First-principles data

orthorhombic scandium platinum germanide ScPt2Ge (space group Cmcm, #63); HSE03; volume: 17 A^3/atom
rhombohedral LaF2I (space group R-3m, #166), -1.5% equibiaxial strain in (0001); r2SCAN+D3(BJ); volume: 22 A^3/atom
triclinic Li2ZnBr2I2 (space group P1, #1), under uniaxial strain of -1% in the [010] direction; HSE; volume: 32 A^3/atom
cubic Fe8Co4SiGe3 (space group P-43m, #215); HISS (remark: doubtful: the cell isn't fully relaxed); volume: 12 A^3/atom
Ta2ReS6 (space group Cm); HSE06+D3(BJ); volume: 17 A^3/atom
orthorhombic InGaBi2 intermetallic (space group Pmm2, #25); PET-OMat-S (machine-learned potential) (remark: doubtful: it relaxed to a cell whose proportions differ from the given one's by over 8%); volume: 29 A^3/atom
hexagonal magnesium nickel telluride MgNi2Te3 (space group P6322, #182), +0.8% equibiaxial strain in (0001); r²SCAN; volume: 21 A^3/atom
tetragonal Co2CuIn2 intermetallic (space group I4/mmm, #139), under uniaxial strain of +1.2% in the [100] direction; GGA-PBEsol; volume: 15 A^3/atom
trigonal SiGe (space group P3m1, #156); GFN1-xTB (tight binding); volume: 23 A^3/atom
AgPS (space group Pnma), at 0.5 GPa; GGA-PBEsol; volume: 20 A^3/atom
cubic IrRuZnGa intermetallic (space group F-43m, #216), -2% equibiaxial strain in (110); GGA-PBEsol; volume: 13 A^3/atom
orthorhombic lanthanum bismuth telluride La2BiTe (space group Pmmm, #47); r²SCAN; volume: 36 A^3/atom
Li8Sn (space group I4/mmm); GGA-PBEsol; volume: 19 A^3/atom
hexagonal MoGa2 intermetallic (space group P6222, #180), +1.5% equibiaxial strain in (0001); PET-OMat-S (machine-learned potential); volume: 18 A^3/atom
monoclinic gallium tantalum niobium oxide Ga4TaNb3O16 (space group C2, #5); HSE; volume: 11 A^3/atom
Ti4CrN4 (space group I4/m), +3.6% biaxial strain in the (001) plane; GGA-PBEsol; volume: 10 A^3/atom
rhombohedral tantalum cobalt nickel silicide Ta2CoNiSi2 (space group R-3m, #166); r2SCAN+rVV10; volume: 15 A^3/atom
tetragonal LaPtAuPb2 intermetallic (space group P4/nmm, #129); r²SCAN; volume: 25 A^3/atom
Ga2TeSe (space group P3m1), P3m1 order with 33% unlike pairs; HSE06+D3; volume: 28 A^3/atom
Ti2HfC (space group P63/mmc); HSE; volume: 15 A^3/atom
monoclinic ZrTiSe3Te (space group Cm, #8), 4.5 GPa; r2SCAN+rVV10; volume: 23 A^3/atom
triclinic C3H3N7O3 (space group P-1, #2), +1.6% equibiaxial strain in (100); HSE06+D3; volume: 11 A^3/atom [measured: unstrained C3H3N7O3 (P-1): volume 10.86 Å³/atom (150 K, diffraction)]
γ′-TiCo3, +1.5% equibiaxial strain in (110); MEAM (force field); volume: 12 A^3/atom [measured: unstrained TiCo3 (Pm-3m): volume 11.38 Å³/atom (diffraction)]
monoclinic indium aluminum phosphide In3Al2P5 (space group C2/m, #12), -1.2% equibiaxial strain in (001); GGA-PBEsol; volume: 18 A^3/atom